Simulation summary

Calculations on ZnGa$_2$TiO$_6$ [#146] with r2SCAN meta-GGA yield a magnetic moment of 0.0 μB per atom.
With r2SCAN+rVV10, we obtain for SnTaO4 [C2/c] a volume of 12 Å³ per atom.
Calculations on CoVWN$_4$ [#20] with r2SCAN meta-GGA yield a density of 7.72 g/cm³, an energy above competing phases of 120 meV/atom, a cohesive energy of 5.69 eV/atom and a states at Fermi level of 0.02 per eV per atom.
With a fit to the RPA's screening (on r2SCAN's bands), we obtain for Si$_2$O$_3$NH [#160] an inverse range of the screening of 1.28 Å⁻¹.
With r2SCAN+U, we obtain for Li$_2$FeF$_4$ [#136] a volume of 13 Å³ per atom.
With r2SCAN meta-GGA, we obtain for Cu$_{20}$Zn$_3$Be$_7$O$_{40}$ [#119] a bulk modulus of 197 GPa.
Calculations on CuZn$_2$O$_3$ [#9] with r2SCAN meta-GGA yield a density of 5.87 g/cm³, an energy above competing phases of 130 meV/atom, a cohesive energy of 3.78 eV/atom and a states at Fermi level of 0.03 per eV per atom.
Calculations on sodium phosphide [#59] with LAK yield a volume of 20 Å³ per atom. In experiments on Na3P (P63/mmc), the volume is 23.32 Å³/atom (165 K, diffraction).
Calculations on CrNbO$_5$ [#14] with r2SCAN+U+rVV10 yield a density of 4.16 g/cm³.
With r2SCAN+rVV10, we obtain for Ti$_2$SeS$_2$ [#36] a volume of 18 Å³ per atom.
With r2SCAN meta-GGA, we obtain for Zn3GeO5 [P63/mmc] a magnetic moment of 0.0 μB per atom.
With r2SCAN meta-GGA, we obtain for Li$_2$GeIrO$_6$ [#13] a magnetic moment of 0.0 μB per atom.